DFT results

| Formula | Space group | Case | lab value | Method | Remark | Calculated smallest direct gap [eV] |
|---|---|---|---|---|---|---|
| KLiTa2O6 | Pmm2 | - | - | PBE0@PBE | - | 4.812 |
| PbSnI6 (lead tin iodide) | R3 | -1.6% uniaxial strain parallel to [11-20] | - | SCAN | - | 0.978 |
| TlTaS3 | Pnma | - | band gap = 0.78 eV (chain structure of edge-sharing double octahedra, powder, optical measurement) | PBE0@PBE | - | 1.921 |
| Bi4S3Te3 | R3m | - | Bi2Te1.5S1.5 (alloy, R-3m): band gap = 0.2 eV (ARPES at 10-80 K) | HSE06 | - | 0.544 |
| AlB2N3 | R32 | at 0.5 GPa | - | HSE06 | - | 3.470 |
| 1T-SSeSn | - | - | - | HSE06 | - | 2.073 |
| α-sodium aluminate | - | +1% uniaxial strain parallel to [1-100] | - | GW (G0W0 from PBE) | - | 7.266 |
| cubic strontium titanate | - | - | smallest direct gap = 3.75 eV (perovskite, ellipsometry) | HSE06 | - | 3.708 |
| Al2CS | R3m | ε = +1% along [1-100], all other strain components zero | - | HSE06@PBE | - | 2.735 |
| Pb2SiSe4 | P21/c | +3% uniaxial strain along [001], other dimensions held | - | HSE06@PBE | - | 2.427 |
| Li5PS4Cl2 | Amm2 | +1.5% uniaxial strain along [010], other dimensions held | - | TPSS | - | 3.115 |
| Sc3In2N5 (scandium indium nitride) | I4/mmm | ε_biax = -3% in the (001) plane, all other strains zero | - | revTPSS | - | 0.272 |
| AsIn2P | R3m | ε_biax = +2.4% in the (0001) plane, all other strains zero | - | PBE | doubtful: the gap is so narrow that the bands may be crossed or inverted | 0.035 |
| alpha-PbO2-type tin dioxide | Pbcn | - | SnO2 (Pbcn): band gap = 3.74 eV (film, optical transmission) | HSE06@PBE | - | 2.608 |
| Al2PSb | R3m | - | - | revPBE | - | 0.498 |
| aluminum tantalate | P-4m2 | with the lattice vectors of ScTaO4 | - | GW (G0W0 from PBE) | - | 4.116 |